First-principles data

compound & symmetry & measured & theory & result \\
\hline
PtCu & Pmmn & PtCu (R-3m): Debye temperature = 314 K (from the low-temperature heat capacity, on a sample with 50.44 at.% Pt) & PBEsol & speed of sound (shear waves, polycrystal) 1.954 km/s; Debye temperature Θ$_{D}$ from the average sound velocity 276.4 K \\
HgCd$_{2}$MgSeTe$_{3}$ & No. 8 & - & MACE-MPA-0+D3(BJ) (machine-learned potential) & speed of sound (shear waves, polycrystal) 1.432 km/s; Debye temperature Θ$_{D}$ from the average sound velocity 149.6 K \\
Ac$_{2}$LaNa$_{3}$Te$_{6}$ & No. 12 & - & PET-OMat-S (machine-learned potential) & speed of sound (shear waves, polycrystal) 1.584 km/s; Debye temperature Θ$_{D}$ from the average sound velocity 157.9 K \\
Ir$_{5}$Co & No. 123 & - & PBEsol & speed of sound (shear waves, polycrystal) 3.260 km/s; Debye temperature Θ$_{D}$ from the average sound velocity 452.3 K \\
Ti2Cu3Ga & R-3m & - & PBEsol & speed of sound (shear waves, polycrystal) 3.272 km/s; Debye temperature Θ$_{D}$ from the average sound velocity 455.0 K \\
Hg4MgZnSe4Te2 & C222 & - & PBEsol & speed of sound (shear waves, polycrystal) 1.472 km/s; Debye temperature Θ$_{D}$ from the average sound velocity 160.7 K \\
NiFeZr$_{4}$ & No. 123 & Zr2Ni0.5Fe0.5 (alloy, I4/mcm): Debye temperature = 232 K (calorimetric, T^3 term of low-temperature heat capacity in 9 T) & PBEsol & speed of sound (shear waves, polycrystal) 2.354 km/s; Debye temperature Θ$_{D}$ from the average sound velocity 302.4 K \\
In$_{2}$Zn$_{2}$MgSe$_{6}$ & No. 1 & - & PBEsol & speed of sound (shear waves, polycrystal) 1.905 km/s; Debye temperature Θ$_{D}$ from the average sound velocity 214.3 K; hole conductivity effective mass (directional harmonic mean) 0.305 mₑ \\
Hg$_{2}$Zn$_{3}$MgO$_{6}$ & No. 6 & - & PBEsol & speed of sound (shear waves, polycrystal) 1.708 km/s; Debye temperature Θ$_{D}$ from the average sound velocity 252.7 K \\
Ti3MoN2 & Imm2 & - & PBEsol & speed of sound (shear waves, polycrystal) 3.815 km/s; Debye temperature Θ$_{D}$ from the average sound velocity 552.1 K \\
NbTa$_{2}$N$_{3}$ & No. 190 & - & PET-OMat-S (machine-learned potential) & speed of sound (shear waves, polycrystal) 3.850 km/s; Debye temperature Θ$_{D}$ from the average sound velocity 562.0 K \\
Pd$_{2}$W & No. 71 & - & PBEsol & speed of sound (shear waves, polycrystal) 2.851 km/s; Debye temperature Θ$_{D}$ from the average sound velocity 388.2 K \\